YMnSi (P4/nmm, #129); PBEsol; bulk elastic modulus 95 GPa
NaSb4Te7 (P-3m1, #164); r²SCAN+rVV10; bulk elastic modulus 32 GPa
Mn2Si (Pnma, #62); r2SCAN; bulk elastic modulus 144 GPa
MoZn6 (Fm-3m, #225); r2SCAN; bulk elastic modulus 109 GPa
RbInO2 (R-3m, #166); r²SCAN+rVV10; bulk elastic modulus 103 GPa
Ag8ZrTe6 (R-3, #148); r²SCAN+rVV10; bulk elastic modulus 40 GPa
As2Se6S (C2/m, #12); r²SCAN+D4; bulk elastic modulus 37 GPa
Pt2BiSb (P-6m2, #187); r²SCAN+rVV10; bulk elastic modulus 134 GPa
Cd11Zn4AuTe16 (I-42m); r²SCAN+rVV10; bulk elastic modulus 46 GPa
Fe3Ir (Fm-3m, #225); r2SCAN; bulk elastic modulus 223 GPa
HgIn2O4 (Fd-3m, #227); r2SCAN; bulk elastic modulus 142 GPa
Al(SO4)(OH) (C2/c, #15); r2SCAN; bulk elastic modulus 90 GPa
Nb5Pd4P4 (I4/m, #87); PBEsol; bulk elastic modulus 216 GPa
orthorhombic antimony selenide (Pnma, #62); r2SCAN; bulk elastic modulus 19 GPa [observed: bulk modulus = 32.7 GPa (powder, pressure-volume equation of state)]
SmCu2Si2 (I4/mmm, #139); r2SCAN; bulk elastic modulus 123 GPa
Ti4ZnIn3 (P4/mmm, #123); r2SCAN; bulk elastic modulus 103 GPa
YRh4Ge6 (I-42m, #121); r2SCAN; bulk elastic modulus 147 GPa
PrNiGe2 (Cmcm, #63); r2SCAN; bulk elastic modulus 104 GPa
Na3MoN3 (Cc, #9); r²SCAN+rVV10; bulk elastic modulus 59 GPa
CuZn4Sn3P16O48 (P1, #1); r2SCAN; bulk elastic modulus 39 GPa
KMgP (P4/nmm); r²SCAN+rVV10; bulk elastic modulus 35 GPa
monoclinic Nb6C5 (C2/m); PBEsol; bulk elastic modulus 258 GPa
ZnGa4P4S (R3m, #160); r2SCAN; bulk elastic modulus 85 GPa
Sc3InO6 (R3, #146); r2SCAN; bulk elastic modulus 186 GPa
YWO4 (Cmmm); r²SCAN+U; bulk elastic modulus 195 GPa
MgZnSi2P4 (I-4); r²SCAN+rVV10; bulk elastic modulus 88 GPa
KPtN (P4_2/mmc, #131); r2SCAN; bulk elastic modulus 75 GPa
rock salt ytterbium monoxide; r2SCAN; bulk elastic modulus 132 GPa [observed: bulk modulus = 130 GPa (give or take 10, by x-ray diffraction under pressure)]
La5Pb3 (P6_3/mcm, #193); r²SCAN+rVV10; bulk elastic modulus 48 GPa
L12 MnPd3 (Pm-3m); r2SCAN; bulk elastic modulus 162 GPa
Co5Al3 (Cmmm, #65); r2SCAN; bulk elastic modulus 190 GPa
MoFe2 Laves phase (P6_3/mmc, #194); r2SCAN; bulk elastic modulus 203 GPa